Computed values

V₂CrFe [C2] was studied in HSEsol, where its average volume per atom equals 11.4 Å^3/atom.
As measured, HfIr3 (Pm-3m) at ambient pressure has a volume of 15.23 Å³/atom (diffraction). Cu3Au-type HfIr₃ (at a pressure of 2 GPa) was studied in PBEsol, where its average volume per atom equals 15.0 Å^3/atom.
ordered Ba₀.₅Ca₀.₅ [Pm-3m] was studied in PBEsol, where its average volume per atom equals 49.5 Å^3/atom.
Within OFR2, AlPSSe₃ [P1] is found to have an average volume per atom of 24.8 Å^3/atom.
Within MACE-MPA-0 (machine-learned potential), CuInAl₂Ga₂O₈ [Imm2] is found to have an average volume per atom of 10.8 Å^3/atom.
Ba₂OsBiO₆ [R-3] (+0.75% strain applied along the [1-100] axis) was studied in B3LYP (remark: not the ground state), where its average volume per atom equals 15.8 Å^3/atom.
In the lab, Ta2O5 (Pmmm) at ambient pressure shows a volume of 12.73 Å³/atom (diffraction). Within PBEsol, Ta₂O₅ [Cmmm] (at a pressure of 9 GPa) is found to have an average volume per atom of 13.3 Å^3/atom.
Within r²SCAN+D3(BJ), In4SSe3Te2 [R3m] is found to have an average volume per atom of 26.7 Å^3/atom.
BaPdHgIn [R3m] was studied in LDA, where its average volume per atom equals 26.7 Å^3/atom.
Within MACE-MPA-0 (machine-learned potential), VIrCo [P6₃/mmc] is found to have an average volume per atom of 12.5 Å^3/atom.
PdIn₂ [Fm-3m] was studied in r2SCAN, where its average volume per atom equals 21.9 Å^3/atom.
Within r2SCAN, CuAl₅ [C2/m] is found to have an average volume per atom of 15.1 Å^3/atom.
YScPdCu [Amm2] was studied in r2SCAN, where its average volume per atom equals 20.1 Å^3/atom.
Within MACE-MPA-0 (machine-learned potential), SrCuZn₂In [Imm2] is found to have an average volume per atom of 21.9 Å^3/atom.
MgPtCuGa [F-43m] was studied in optPBE-vdW, where its average volume per atom equals 15.1 Å^3/atom.
Within HSE06, MnCo₂Sn₃ [Cmmm] (+1% isotropic strain within the (100) plane) (remark: doubtful: it relaxed to a cell whose proportions differ from the given one's by over 8%) is found to have an average volume per atom of 19.9 Å^3/atom.
Mg₄SSeTe₂ [R3m] was studied in PBEsol, where its average volume per atom equals 28.6 Å^3/atom.
In2PbGeTe2 [Cm] (+2% biaxial strain in the (001) plane) was studied in rVV10, where its average volume per atom equals 37.3 Å^3/atom.
Within LDA, Ti2InC [P63/mmc] (-2.25% uniaxial strain along [0001]) is found to have an average volume per atom of 14.1 Å^3/atom.
Experiment gives Ca3WO6 (P21/c) a volume of 12.91 Å³/atom (diffraction). Ca₃WO₆ [C2/m] was studied in HSEsol, where its average volume per atom equals 12.8 Å^3/atom.
In experiments on SrSnO3 (Pnma), the volume is 13.13 Å³/atom (diffraction). SrSnO₃ [R-3c] was studied in PBEsol, where its average volume per atom equals 13.2 Å^3/atom.
Within PBEsol, ordered Hf₀.₅Zr₀.₅O₂ [Pmn2₁] is found to have an average volume per atom of 9.8 Å^3/atom.
Within PBEsol, Zr₂CSb [P6₃/mmc] is found to have an average volume per atom of 17.5 Å^3/atom.
Within PBEsol, LaNiO₄ [P-1] (+2% strain applied along the [001] axis) is found to have an average volume per atom of 12.8 Å^3/atom.
Within HSE06, PbS₂ [Pnnm] is found to have an average volume per atom of 28.3 Å^3/atom.
BeCd3S4 [P-43m] (+0.5% biaxial strain in the (001) plane) was studied in PBEsol, where its average volume per atom equals 21.7 Å^3/atom.
Within SOGGA, ordered ZnS₀.₄Se₀.₆ [Imm2] is found to have an average volume per atom of 20.9 Å^3/atom.
Y₂TaNbO₈ [C2] was studied in PBEsol, where its average volume per atom equals 12.1 Å^3/atom.
MgZrCo [Cmcm] (at 6 GPa) was studied in LDA, where its average volume per atom equals 16.5 Å^3/atom.
Within PET-OMat-S (machine-learned potential), ordered Cd₀.₆Zn₀.₄Te [I-4m2] is found to have an average volume per atom of 33.5 Å^3/atom.
TaAgCu4 [F-43m] was studied in r²SCAN+rVV10, where its average volume per atom equals 13.0 Å^3/atom.
Within LDA, Y2In2Se3S3 [P1] is found to have an average volume per atom of 24.5 Å^3/atom.